Relaxed structures from a DFT study of Pb on Si's site in Si2CN4 (Aea2)

They can include metastable forms and reference structures, such as a clean host or a free molecule. Learned potentials proposed many of the starting structures, and made any amorphous part.

A periodic cell (C12N48PbSi23, charge +2, net moment 2 μB), relaxed in DD-RSH-CAM:
84
Lattice="10.9346 0 0 5.4673 -6.963 -7.2743 5.4673 6.963 -7.2743" pbc="T T T"
C 16.432 0.022 -14.315
N 19.167 1.288 -12.003
C 13.699 0.035 -11.89
C 19.137 0.083 -11.916
N 13.367 1.193 -11.917
N 13.996 -1.116 -11.849
N 19.207 -1.096 -11.834
N 10.214 -3.05 -11.312
N 17.062 3.091 -11.313
Si 7.839 -4.352 -9.759
Si 13.092 -4.128 -9.652
Si 16.924 2.629 -9.656
Si 14.209 4.168 -9.657
Si 15.865 -3.003 -9.621
Si 10.351 -2.763 -9.619
Si 11.458 2.837 -9.644
Si 8.692 4.059 -9.572
N 16.647 0.929 -9.474
N 11.179 1.178 -9.527
C 16.569 -0.264 -9.402
C 10.89 0.025 -9.424
N 16.511 -1.471 -9.298
N 10.593 -1.124 -9.307
N 17.034 -4.477 -9.136
N 11.598 -3.71 -8.894
N 8.826 -3.241 -8.895
N 7.478 3.06 -8.87
N 12.956 3.268 -8.909
N 15.701 3.642 -8.927
N 10.218 3.715 -8.863
N 14.378 -3.275 -8.847
N 16.445 -5.522 -8.6
N 16.422 6.099 -7.823
Si 15.92 4.222 -7.355
Si 11.447 -4.116 -7.228
Si 8.691 -2.798 -7.234
Si 14.187 -2.716 -7.203
N 13.835 -1.053 -7.19
Si 7.667 2.819 -7.178
Si 13.19 2.924 -7.241
Si 10.421 4.168 -7.219
C 13.729 0.13 -7.102
N 11.203 -5.771 -6.999
N 8.279 -1.186 -6.981
N 13.63 1.319 -6.987
N 10.734 5.815 -7.041
C 8.078 -0.007 -6.943
N 7.866 1.166 -6.86
N 12.915 -3.634 -6.455
N 10.183 -3.222 -6.47
N 11.683 3.258 -6.467
N 6.196 3.435 -6.456
N 14.417 3.99 -6.524
N 7.513 -3.806 -6.446
N 8.927 3.753 -6.45
N 15.589 -3.086 -6.327
Pb 5.138 -5.257 -5.933
Si 7.679 -4.091 -4.753
Si 13.117 -4.052 -4.805
Si 10.409 -2.847 -4.8
Si 11.502 2.782 -4.832
Si 5.979 2.981 -4.798
Si 8.77 4.164 -4.786
Si 14.184 4.24 -4.816
Si 4.855 -2.6 -4.733
N 5.586 1.346 -4.657
N 10.826 -1.226 -4.586
C 11.018 -0.049 -4.641
C 5.407 0.176 -4.556
N 11.223 1.127 -4.64
N 5.225 -1 -4.412
N 6.11 -3.706 -4.071
N 13.013 3.192 -4.075
N 8.902 -3.174 -4.029
N 3.377 -3.124 -3.973
N 7.486 3.302 -4.03
N 10.248 3.672 -4.025
N 2.931 1.056 -2.354
N 8.495 -1.143 -2.153
C 2.91 -0.127 -2.174
C 8.178 0.01 -2.218
N 7.883 1.164 -2.237
N 2.874 -1.287 -1.938
C 11.128 0.197 -1.039

A periodic cell (C12N48PbSi23, charge +1, net moment 1 μB), relaxed in DD-RSH-CAM with forces of up to 0.15 eV/Å left:
84
Lattice="10.9346 0 0 5.4673 -6.963 -7.2743 5.4673 6.963 -7.2743" pbc="T T T"
C 16.431 0.025 -14.314
N 19.125 1.276 -11.993
N 13.973 -1.11 -11.86
C 13.692 0.044 -11.889
C 19.13 0.076 -11.909
N 13.38 1.208 -11.905
N 19.218 -1.104 -11.825
N 10.217 -3.057 -11.314
N 17.065 3.087 -11.311
Si 7.769 -4.338 -9.73
Si 13.095 -4.129 -9.655
Si 15.906 -3.092 -9.612
Si 10.344 -2.768 -9.624
Si 16.917 2.617 -9.65
Si 11.46 2.849 -9.64
Si 8.688 4.075 -9.574
Si 14.22 4.159 -9.649
N 16.646 0.913 -9.475
N 11.17 1.187 -9.52
C 16.561 -0.289 -9.413
C 10.891 0.031 -9.432
N 16.492 -1.491 -9.32
N 10.607 -1.123 -9.325
N 17.027 -4.475 -9.191
N 11.601 -3.707 -8.896
N 8.826 -3.232 -8.894
N 7.479 3.066 -8.873
N 12.96 3.263 -8.903
N 15.704 3.64 -8.923
N 10.218 3.727 -8.861
N 14.387 -3.3 -8.849
N 16.564 -5.559 -8.418
N 16.365 6.06 -7.736
Si 15.932 4.313 -7.371
Si 11.448 -4.11 -7.23
Si 8.695 -2.79 -7.239
Si 14.197 -2.729 -7.213
N 13.838 -1.063 -7.197
Si 7.655 2.837 -7.179
Si 13.202 2.927 -7.233
Si 10.424 4.167 -7.214
C 13.73 0.121 -7.107
N 11.194 -5.767 -7.004
N 8.284 -1.175 -6.974
N 13.626 1.309 -6.991
N 10.74 5.817 -7.036
C 8.081 0.005 -6.943
N 7.871 1.178 -6.866
N 12.918 -3.638 -6.455
N 10.186 -3.217 -6.468
N 11.686 3.257 -6.464
N 6.189 3.449 -6.466
N 8.924 3.764 -6.454
N 14.42 3.993 -6.527
N 7.524 -3.792 -6.428
N 15.598 -3.09 -6.336
Pb 5.206 -5.267 -6.023
Si 13.123 -4.061 -4.804
Si 10.418 -2.847 -4.794
Si 11.501 2.788 -4.82
Si 5.976 2.986 -4.816
Si 8.768 4.168 -4.786
Si 14.186 4.234 -4.819
Si 7.68 -4.076 -4.736
Si 4.857 -2.617 -4.741
C 11.018 -0.05 -4.657
N 11.21 1.124 -4.689
N 5.592 1.343 -4.673
N 10.837 -1.23 -4.582
C 5.4 0.174 -4.575
N 5.207 -1.001 -4.438
N 6.127 -3.673 -4.051
N 13.012 3.199 -4.073
N 8.913 -3.172 -4.024
N 3.381 -3.13 -3.973
N 7.481 3.302 -4.033
N 10.239 3.682 -4.039
N 2.938 1.079 -2.344
N 7.878 1.16 -2.25
N 8.471 -1.151 -2.168
C 2.903 -0.103 -2.175
C 8.169 0.004 -2.229
N 2.868 -1.271 -1.955
C 11.058 0.166 -0.998

A periodic cell (C12N48PbSi23), relaxed in DD-RSH-CAM with forces of up to 0.17 eV/Å left:
84
Lattice="10.9346 0 0 5.4673 -6.963 -7.2743 5.4673 6.963 -7.2743" pbc="T T T"
C 16.376 0.046 -14.372
C 10.755 -0.248 -14.043
N 19.388 -1.144 -11.965
N 13.845 -1.129 -11.922
C 19.134 0.021 -11.945
N 18.87 1.18 -11.884
C 13.663 0.048 -11.848
N 13.476 1.22 -11.729
Si 7.739 -4.159 -9.788
Si 15.883 -2.805 -9.757
Si 13.172 -4.111 -9.696
Si 10.427 -2.781 -9.715
Si 16.944 2.793 -9.723
Si 11.466 2.862 -9.712
Si 8.703 4.127 -9.665
Si 14.237 4.185 -9.673
N 10.72 -1.131 -9.508
C 10.934 0.043 -9.521
C 16.442 -0.022 -9.516
N 11.146 1.216 -9.492
N 16.6 1.155 -9.534
N 16.288 -1.203 -9.448
N 17.104 -3.862 -9.2
N 8.932 -3.217 -8.958
N 12.963 3.273 -8.954
N 11.671 -3.705 -8.947
N 14.413 -3.188 -8.925
N 7.497 3.152 -8.929
N 15.714 3.692 -8.938
N 10.228 3.785 -8.94
Si 11.495 -4.111 -7.282
Si 8.792 -2.839 -7.279
Si 14.146 -2.713 -7.275
Si 7.697 2.765 -7.268
Si 13.122 2.879 -7.293
Si 15.915 3.998 -7.278
Si 10.386 4.191 -7.283
Pb 5.864 -4.398 -7.245
N 13.611 -1.123 -7.197
C 13.535 0.063 -7.152
N 11.118 -5.743 -7.079
N 8.365 -1.218 -7.071
C 8.251 -0.033 -7.086
N 8.139 1.153 -7.059
N 13.44 1.245 -7.073
N 10.695 5.838 -7.08
N 5.494 5.584 -7.047
N 12.994 -3.754 -6.521
N 10.311 -3.128 -6.524
N 6.174 3.038 -6.508
N 11.635 3.278 -6.533
N 8.88 3.788 -6.536
N 14.393 3.76 -6.539
N 5.067 -6.085 -6.397
N 7.703 -3.839 -6.444
N 15.604 -2.905 -6.433
Si 13.142 -4.133 -4.852
Si 11.482 2.874 -4.874
Si 8.73 4.198 -4.878
Si 14.248 4.177 -4.886
Si 7.724 -4.099 -4.777
Si 10.439 -2.761 -4.848
Si 4.894 -2.726 -4.77
Si 6.037 2.807 -4.816
C 10.957 0.057 -4.662
N 11.13 1.236 -4.66
N 10.783 -1.122 -4.62
N 5.729 1.195 -4.465
N 5.177 -1.115 -4.368
C 5.455 0.039 -4.449
N 13.023 3.221 -4.163
N 10.244 3.835 -4.152
N 6.172 -3.698 -4.105
N 11.645 -3.734 -4.096
N 8.939 -3.122 -4.064
N 7.535 3.243 -4.087
N 4.807 3.789 -4.111
N 3.415 -3.216 -4.044
N 2.846 -1.204 -2.158
C 2.733 -0.022 -2.227
C 8.274 0.04 -2.188
N 2.605 1.167 -2.24
N 8.054 1.212 -2.199
N 8.508 -1.128 -2.13

A periodic cell (C12N48PbSi23, charge -1, net moment 1 μB), relaxed in DD-RSH-CAM with forces of up to 0.15 eV/Å left:
84
Lattice="10.9346 0 0 5.4673 -6.963 -7.2743 5.4673 6.963 -7.2743" pbc="T T T"
C 16.368 0.043 -14.388
C 10.913 -0.403 -13.583
N 10.923 0.596 -12.925
N 19.339 -1.17 -11.955
C 19.11 0.002 -11.963
N 13.818 -1.123 -11.948
N 18.854 1.164 -11.934
C 13.698 0.063 -11.844
N 13.594 1.241 -11.692
Si 7.705 -4.139 -9.786
Si 13.167 -4.1 -9.707
Si 10.415 -2.788 -9.722
Si 15.887 -2.793 -9.749
Si 16.938 2.821 -9.728
Si 11.473 2.855 -9.721
Si 8.713 4.133 -9.689
Si 14.226 4.187 -9.689
N 16.208 -1.156 -9.486
N 10.711 -1.134 -9.529
C 10.934 0.038 -9.531
C 16.401 0.016 -9.53
N 11.153 1.209 -9.476
N 16.592 1.191 -9.529
N 17.127 -3.765 -9.196
N 11.661 -3.712 -8.961
N 8.927 -3.224 -8.971
N 12.967 3.262 -8.955
N 15.714 3.736 -8.95
N 14.401 -3.181 -8.945
N 7.496 3.176 -8.938
N 10.229 3.775 -8.949
Pb 5.788 -4.732 -7.28
Si 11.478 -4.104 -7.295
Si 8.732 -2.88 -7.283
Si 14.181 -2.747 -7.277
Si 7.692 2.76 -7.281
Si 13.117 2.862 -7.295
Si 15.913 4.03 -7.279
Si 10.38 4.182 -7.293
N 13.668 -1.14 -7.173
N 11.109 -5.747 -7.109
N 8.356 -1.227 -7.096
C 8.242 -0.045 -7.112
C 13.557 0.042 -7.142
N 8.138 1.147 -7.088
N 13.429 1.225 -7.074
N 10.691 5.832 -7.085
N 5.471 5.596 -7.032
N 14.387 3.746 -6.551
N 7.642 -3.866 -6.47
N 12.978 -3.754 -6.535
N 10.281 -3.139 -6.537
N 15.62 -3.02 -6.459
N 6.167 3.029 -6.523
N 11.625 3.268 -6.537
N 8.873 3.785 -6.544
Si 13.135 -4.137 -4.867
Si 10.423 -2.759 -4.867
Si 11.471 2.881 -4.868
Si 8.721 4.207 -4.885
Si 14.235 4.159 -4.9
Si 7.722 -4.108 -4.819
Si 4.911 -2.777 -4.822
Si 6.028 2.795 -4.831
N 10.784 -1.119 -4.651
C 10.94 0.063 -4.676
N 11.094 1.244 -4.66
N 5.181 -1.137 -4.468
C 5.455 0.018 -4.504
N 5.728 1.179 -4.477
N 13.026 3.194 -4.183
N 10.235 3.855 -4.158
N 6.191 -3.698 -4.097
N 11.639 -3.719 -4.107
N 3.423 -3.238 -4.06
N 8.929 -3.111 -4.081
N 7.527 3.236 -4.102
N 4.797 3.781 -4.123
C 2.724 -0.011 -2.252
N 2.566 1.171 -2.255
N 2.874 -1.193 -2.202
N 8.457 -1.128 -2.158
C 8.25 0.045 -2.202
N 8.049 1.22 -2.2

A periodic cell (C12N48PbSi23, charge -2), relaxed in DD-RSH-CAM:
84
Lattice="10.9346 0 0 5.4673 -6.963 -7.2743 5.4673 6.963 -7.2743" pbc="T T T"
C 16.376 0.036 -14.407
C 10.935 -0.584 -13.29
N 10.985 0.154 -12.389
N 13.87 -1.119 -11.977
C 19.074 -0.014 -11.961
N 18.866 1.16 -11.956
N 19.217 -1.199 -11.926
C 13.728 0.061 -11.856
N 13.641 1.24 -11.688
Si 7.674 -4.123 -9.775
Si 13.165 -4.089 -9.72
Si 10.403 -2.781 -9.727
Si 15.9 -2.794 -9.747
Si 11.484 2.84 -9.725
Si 16.936 2.842 -9.726
Si 8.727 4.137 -9.699
Si 14.23 4.192 -9.702
N 10.687 -1.132 -9.489
N 16.153 -1.126 -9.527
C 10.937 0.035 -9.509
C 16.376 0.039 -9.537
N 16.592 1.212 -9.504
N 11.18 1.201 -9.427
N 17.128 -3.729 -9.173
N 11.657 -3.707 -8.973
N 8.927 -3.23 -8.972
N 14.394 -3.174 -8.958
N 12.979 3.26 -8.959
N 10.241 3.772 -8.957
N 15.722 3.776 -8.956
N 7.503 3.188 -8.948
Pb 5.726 -4.938 -7.304
Si 11.479 -4.101 -7.306
Si 8.71 -2.9 -7.281
Si 14.198 -2.754 -7.281
Si 7.679 2.769 -7.29
Si 13.14 2.863 -7.296
Si 15.92 4.13 -7.282
Si 10.389 4.169 -7.298
N 13.653 -1.143 -7.196
C 13.565 0.04 -7.152
N 11.116 -5.754 -7.133
N 8.344 -1.231 -7.099
C 8.216 -0.05 -7.119
N 8.097 1.143 -7.099
N 13.46 1.226 -7.071
N 5.413 5.705 -7.073
N 10.7 5.825 -7.102
N 10.28 -3.143 -6.55
N 8.883 3.769 -6.552
N 14.389 3.763 -6.554
N 7.634 -3.89 -6.485
N 12.977 -3.756 -6.543
N 15.625 -3.027 -6.478
N 6.166 3.077 -6.536
N 11.636 3.259 -6.545
Si 13.148 -4.138 -4.874
Si 4.925 -2.792 -4.859
Si 10.421 -2.775 -4.878
Si 6.016 2.814 -4.853
Si 11.472 2.872 -4.872
Si 8.731 4.205 -4.895
Si 14.218 4.154 -4.902
Si 7.721 -4.122 -4.843
N 10.793 -1.133 -4.663
C 10.934 0.05 -4.693
N 11.071 1.233 -4.684
N 5.232 -1.147 -4.483
C 5.464 0.017 -4.532
N 5.697 1.19 -4.519
N 13.032 3.152 -4.194
N 10.237 3.842 -4.162
N 6.188 -3.727 -4.105
N 11.648 -3.724 -4.115
N 3.436 -3.234 -4.068
N 8.93 -3.12 -4.091
N 7.518 3.248 -4.115
N 4.79 3.795 -4.127
N 2.914 -1.183 -2.221
N 8.413 -1.126 -2.202
C 2.717 -0.006 -2.25
C 8.228 0.049 -2.229
N 2.519 1.169 -2.238
N 8.036 1.227 -2.219

A periodic cell (C12N48PbSi23, charge +1, net moment 1 μB), relaxed in DD-RSH-CAM:
84
Lattice="10.9346 0 0 5.4673 -6.963 -7.2743 5.4673 6.963 -7.2743" pbc="T T T"
C 16.373 0.038 -14.377
C 10.867 -0.291 -13.941
N 10.793 0.821 -13.446
N 13.831 -1.115 -11.953
N 19.384 -1.149 -11.951
C 13.698 0.063 -11.956
C 19.128 0.017 -11.948
N 18.868 1.177 -11.909
N 13.57 1.256 -11.937
Si 7.735 -4.169 -9.777
Si 15.877 -2.773 -9.757
Si 13.175 -4.104 -9.695
Si 10.439 -2.781 -9.726
Si 16.939 2.806 -9.725
Si 11.461 2.861 -9.702
Si 8.702 4.127 -9.674
Si 14.23 4.202 -9.66
N 10.706 -1.133 -9.484
C 10.94 0.038 -9.524
C 16.439 -0.004 -9.514
N 11.172 1.207 -9.519
N 16.586 1.173 -9.536
N 16.297 -1.186 -9.441
N 17.1 -3.841 -9.192
N 8.933 -3.208 -8.966
N 12.961 3.274 -8.954
N 11.67 -3.71 -8.948
N 14.416 -3.177 -8.922
N 7.491 3.166 -8.929
N 15.709 3.707 -8.939
N 10.221 3.777 -8.94
Pb 5.72 -4.52 -7.329
Si 11.493 -4.126 -7.288
Si 8.823 -2.769 -7.323
Si 14.141 -2.704 -7.272
Si 7.686 2.777 -7.274
Si 13.116 2.879 -7.289
Si 15.902 3.975 -7.275
Si 10.383 4.185 -7.282
N 13.635 -1.119 -7.163
N 11.12 -5.753 -7.089
C 8.203 -0.031 -7.067
C 13.546 0.067 -7.135
N 8.113 1.148 -7.074
N 13.437 1.247 -7.072
N 5.493 5.569 -7.059
N 10.678 5.832 -7.078
N 8.292 -1.227 -7.016
N 7.632 -3.762 -6.462
N 12.983 -3.746 -6.525
N 10.273 -3.164 -6.525
N 6.172 3.035 -6.502
N 11.629 3.272 -6.528
N 8.874 3.782 -6.536
N 14.383 3.762 -6.535
N 15.613 -2.954 -6.446
Si 13.133 -4.135 -4.855
Si 11.474 2.875 -4.867
Si 8.726 4.194 -4.881
Si 14.238 4.174 -4.881
Si 10.432 -2.756 -4.849
Si 4.889 -2.74 -4.782
Si 6.032 2.798 -4.81
Si 7.719 -4.083 -4.733
N 10.776 -1.119 -4.668
C 10.946 0.061 -4.675
N 11.112 1.24 -4.641
C 5.46 0.029 -4.467
N 5.179 -1.126 -4.421
N 5.742 1.185 -4.449
N 6.174 -3.698 -4.101
N 11.636 -3.725 -4.1
N 8.929 -3.105 -4.058
N 13.017 3.212 -4.149
N 7.53 3.251 -4.084
N 4.802 3.787 -4.113
N 10.239 3.852 -4.148
N 3.415 -3.223 -4.05
N 2.857 -1.197 -2.182
C 2.722 -0.019 -2.198
C 8.279 0.054 -2.173
N 8.089 1.231 -2.169
N 8.493 -1.117 -2.122
N 2.567 1.17 -2.147
